DFT results

In5Al2P2As5 (space group R3m) by GGA-PBEsol -> volume per atom 26 A^3/atom
alpha-Sn (space group No. 227), ε_biax = +1.5% in the (001) plane by LDA -> minimum optical phonon frequency ω_min at the Γ point (imaginary modes negative) 188.3 cm^-1
cubic CuNi₄FeS₈ (space group No. 216), +2% [111] uniaxial strain by GGA-PBEsol -> N(E) within ~0.4 eV of EF 0.587 states/eV per atom, total energy per atom referenced to zero strain 2.066 meV/atom, tension-positive uniaxial stress 2.278 GPa
Cu3Zn3P4 (space group P-43m) by GGA-PBE -> density 5.005 g/cm³, mean NN distance 2.379 Å, length of lattice vector a 5.534 Å, mean Cu-site bond distance (CN = 4) 2.345 Å
trigonal TiPt₂Se₆ (space group No. 164) by GFN1-xTB (tight binding) (remark: without LO-TO splitting) -> top zone-centre optical mode 237 cm^-1
hexagonal AlN (space group No. 194), +0.75% [112̄0] uniaxial strain by PET-MAD-S 1.6 (machine-learned potential) (remark: without LO-TO splitting) -> top zone-centre optical mode 780 cm^-1; vs experiment: AlN (F-43m): highest zone-centre phonon 646 cm⁻¹ (film, infrared spectroscopic ellipsometry)
monoclinic NiBi₂ (space group No. 12), ε_biax = -0.8% in the (001) plane by SevenNet-0 (machine-learned potential) -> volume per atom 24 A^3/atom
orthorhombic ordered In₀.₇₅Ga₀.₂₅Sb₀.₂₅As₀.₇₅ (space group No. 25), ε_biax = +2% in the (001) plane by LDA -> volume per atom 28 A^3/atom
cubic FeAl (space group No. 221), ε_biax = -0.8% in the (001) plane by PET-OMat-S (machine-learned potential) -> total energy per atom referenced to zero strain 0.821 meV/atom, average of the two in-plane principal stresses (tension taken as positive) -1.416 GPa
kieserite-type MgH₂SeO₅ (space group No. 15), -1.5% [010] uniaxial strain by GGA-PBE -> length of lattice vector a 7.036 Å, lattice parameter b 8.177 Å, c 7.780 Å, density 3.056 g/cm³, mean NN distance 1.487 Å, shortest bond length from Se to its first coordination sphere 1.657 Å
PbCl₂, two-dimensional structure, biaxially strained in plane by +1.5% by WC (remark: without LO-TO splitting) -> top zone-centre optical mode 178 cm^-1
monoclinic ordered Ga₀.₁₂₅Al₀.₈₇₅P (space group No. 6), uniaxially strained by +2% along [010], zero transverse strain by GGA-PBEsol -> me* 0.32 m_e